DFT-r2SCAN run on Ta2BaSe5S (space group Cm) finished: atomic volume = 30.2 Å³ per atom
MACE-MPA-0+D3(BJ) (machine-learned potential) run on P2S3 (space group Pmn21) (remark: doubtful: it relaxed to a cell whose proportions differ from the given one's by over 8%) finished: atomic volume = 24.5 Å³ per atom
DFT-HSE06 run on α-quartz germanium oxide finished: atomic volume = 14.1 Å³ per atom; vs expt.: volume = 13.53 Å³/atom (diffraction)
EAM (force field) run on Ni7W6 (space group R-3m) finished: atomic volume = 13.3 Å³ per atom
MACE-MPA-0 (machine-learned potential) run on cadmium metagermanate ilmenite finished: atomic volume = 11.8 Å³ per atom; vs expt.: CdGeO3 (C2/c): volume = 13.41 Å³/atom (diffraction)
PET-OMat-S (machine-learned potential) run on Zn2Au3Ti (space group P4/mmm) finished: atomic volume = 16.6 Å³ per atom
DFT-PBEsol run on PbNiF6 (space group R-3) finished: atomic volume = 13.6 Å³ per atom; vs expt.: volume = 13.71 Å³/atom (diffraction)
rVV10 run on In4Se3S (space group Pm) finished: atomic volume = 29.8 Å³ per atom
PET-OMat-S (machine-learned potential) run on Ni6MgGe6 (space group P6/mmm) finished: atomic volume = 13.6 Å³ per atom
MACE-MPA-0+D3(BJ) (machine-learned potential) run on In5Ga3P4As4 (space group Cm) finished: atomic volume = 25.0 Å³ per atom
r2SCAN+SOC run on Al2InZn2 (space group I4/mmm) finished: atomic volume = 18.3 Å³ per atom
r2SCAN+D3(BJ) run on Zn3AsPO8 (space group P1) finished: atomic volume = 11.4 Å³ per atom
SevenNet-0 (machine-learned potential) run on Co4Ca4B3C (space group I4mm) finished: atomic volume = 17.4 Å³ per atom
DFT-PBEsol run on ZrNbRuC (space group P-6m2) finished: atomic volume = 14.3 Å³ per atom
DFT-r2SCAN run on CuAg (space group R-3m) finished: atomic volume = 14.6 Å³ per atom
DFT-PBEsol run on Ga2ZrHf5O2 (space group Amm2) finished: atomic volume = 16.0 Å³ per atom